DFT results

At the PBEsol level, Mg3Se2S (Cmc21) shows a cell volume per atom of 24.9 Å³/atom. At the PET-OMat-S (machine-learned potential) level, Co3Ni4Ge4 (P3m1, no. 156) shows a cell volume per atom of 12.4 Å³/atom. According to r2SCAN, NbMo2 (P-3m1) (+2.4% biaxial strain in the (0001) plane) has a cell volume per atom of 16.7 Å³/atom. At the revPBE level, GaInAl2N4 (P4/mmm, no. 123) shows a me* of 0.27 m0. According to GFN1-xTB (tight binding), ordered WSe1.75Te0.25 (P3m1, no. 156) has a me* of 0.57 m0. At the PBE level, wurtzite CdSe (P6_3mc, no. 186) shows a cell volume per atom of 30.1 Å³/atom. As measured, it has a volume of 28.05 Å³/atom (diffraction). At the PBE level, YFeCu (Imma, no. 74) ((001) in-plane biaxial strain of -2%) shows an a of 4.969 Å, a cell length b of 5.063 Å, a unit-cell parameter c of 7.708 Å, a density of 7.134 g/cm³, a nearest-neighbor distance averaged over all atoms of 2.653 Å and a minimum distance from Y to its nearest neighbors of 2.944 Å. According to PBE0, Sr2NiWO6 (Fm-3m, no. 225) (with the lattice vectors of Ba2NiWO6) has a net magnetization of 0.20 Bohr magnetons per atom. At the HSE06@PBE level, wurtzite Si0.5Ge0.5 (P6_3mc, no. 186) ((0001) plane strained biaxially by -2.4%, remaining dimensions unchanged) shows a computed minimum direct band gap of 1.488 eV. According to LAK, CrTiVN3 (P-3m1) (on the lattice of CrTiNbN3) has a net magnetization of 0.72 Bohr magnetons per atom. According to PBEsol, Ga3AlAs3P (Amm2, no. 38) has a mh* (harmonic average over directions) of 0.146 m0. At the PBE level, ScBi2AlO6 (R3, no. 146) shows a me* of 0.55 m0.